DFT results

r2SCAN+rVV10 predicts that NbN in Fm-3m has a volume of 11 Å³ per atom. Experiment gives NbN (Fm-3m) a volume of 10.52 Å³/atom (diffraction).